Calculated properties

- β-TaLi3O4 (C2/c, monoclinic), pressure: 10 GPa: DFT (r2SCAN) cell volume per atom 9 Å3/atom; vs experimental value: TaLi3O4 (C2/c) at ambient pressure: volume = 9.39 Å³/atom (diffraction)